First-principles data

Task: estimate the PBEsol result for GaSbAs2 (R3m).
Answer: lowest ω_opt(Γ) (< 0 if imaginary) 52.28 cm^-1

Q: What does SevenNet-l3i5 (machine-learned potential) give for AuAgZn2 (Fm-3m) (+1.6% biaxial strain in the (001) plane)?
A: The lowest ω_opt(Γ) (< 0 if imaginary) is 78.48 cm^-1.

Q: What does PET-OMat-S (machine-learned potential) give for FeCoSi4 (R-3m)?
A: The lowest ω_opt(Γ) (< 0 if imaginary) is 100.1 cm^-1.

Task: estimate the PBEsol result for anatase-type tin dioxide (on the lattice of ZrO2).
Answer: lowest ω_opt(Γ) (< 0 if imaginary) 140.8 cm^-1, one-third of the trace of the high-frequency dielectric tensor 4.404 and long-wavelength refractive index n∞ averaged over polarisation directions 2.099
When unstrained SnO2 (P42/mnm) is measured, the electronic permittivity is 4.05 (average over crystal directions) and the refractive index is 1.997 (at 589 nm).